DFT results

- monoclinic Sc4Ga3BN8 (space group Pm), under an applied pressure of 1.5 GPa: PET-OMat-S (machine-learned potential) volume 12 Å³ per atom
- trigonal ZrSi3C4 (space group P3m1): PET-OMAD-S (machine-learned potential) volume 12 Å³ per atom
- cubic VMnNiGa (space group P-43m): DFT-PBE volume 12 Å³ per atom
- monoclinic GeSi2 (space group C2/m), (001)-plane biaxial strain: +3%: PET-MAD-S 1.6 (machine-learned potential) volume 22 Å³ per atom
- hcp tungsten: EAM (force field) (remark: doubtful: it relaxed to a cell whose proportions differ from the given one's by over 8%) volume 18 Å³ per atom [experiment: W (Im-3m): volume 15.85 Å³/atom (298 K, diffraction)]
- monoclinic WMoS2Se2 (space group Cm): GFN1-xTB (tight binding) volume 18 Å³ per atom
- rhombohedral NaAgTaNbO6 (space group R3): DFT-PBEsol volume 13 Å³ per atom
- hexagonal NaLi2CuS2 (space group P-6m2): DFT-PBEsol volume 15 Å³ per atom
- rhombohedral Sr3MgPtO6 (space group R-3c), uniaxial strain ∥ [1-100]: -0.8%: PET-MAD-S 1.6 (machine-learned potential) volume 13 Å³ per atom [experiment: unstrained Sr3MgPtO6 (R-3c): volume 13.56 Å³/atom (293 K, diffraction)]
- orthorhombic Sr4VNbO8 (space group Cmmm): PBE+U volume 15 Å³ per atom
- hexagonal Pd6GeSi2 (space group P-6): DFT-PBE volume 15 Å³ per atom
- monoclinic In2GaAlSb4 (space group Cm): PET-OMat-S (machine-learned potential) volume 33 Å³ per atom
- tetragonal YSc2InN4 (space group I4/mmm), uniaxial strain ∥ [110]: -3%: PET-MAD-S 1.6 (machine-learned potential) volume 12 Å³ per atom
- beta-bismuth monoiodide (space group C2/m): r2SCAN+D4 volume 41 Å³ per atom [experiment: volume 39.78 Å³/atom (diffraction)]
- WMoSi4 (space group C2/m), +2% uniaxial strain along [100]: PET-OMat-S (machine-learned potential) volume 14 Å³ per atom
- trigonal NaFe2O3 (space group P-3m1), uniaxial strain ∥ [1-100]: +0.75%: MACE-MPA-0 (machine-learned potential) (remark: not the ground state) volume 11 Å³ per atom [experiment: unstrained NaFe2O3 (P-3m1): volume 10.42 Å³/atom (diffraction)]
- hexagonal IrRhCu6 (space group P-6m2), under an applied pressure of 8 GPa: MACE-MPA-0 (machine-learned potential) volume 12 Å³ per atom
- rhombohedral CdZn4Se5 (space group R3m), (0001)-plane biaxial strain: -0.5%: MACE-MPA-0 (machine-learned potential) volume 25 Å³ per atom
- tetragonal ScAlN2 (space group P4/mmm): WC volume 10 Å³ per atom
- orthorhombic SnSi2O6 (space group C222): PET-OMAD-S (machine-learned potential) volume 16 Å³ per atom
- CoPtPdNi (space group Pm), +0.5% biaxial strain in the (001) plane: PET-OMat-S (machine-learned potential) volume 13 Å³ per atom
- wurtzite ZnO (space group P63mc), +0.8% uniaxial strain along [1-100]: r2SCAN+D3(BJ)-ATM volume 12 Å³ per atom [experiment: unstrained ZnO (P63mc): volume 11.90 Å³/atom (293 K, diffraction)]
- monoclinic TaNb2CN2 (space group Cm): AM05 volume 11 Å³ per atom
- orthorhombic TaHfWC3 (space group Imm2): DFT-PBE volume 11 Å³ per atom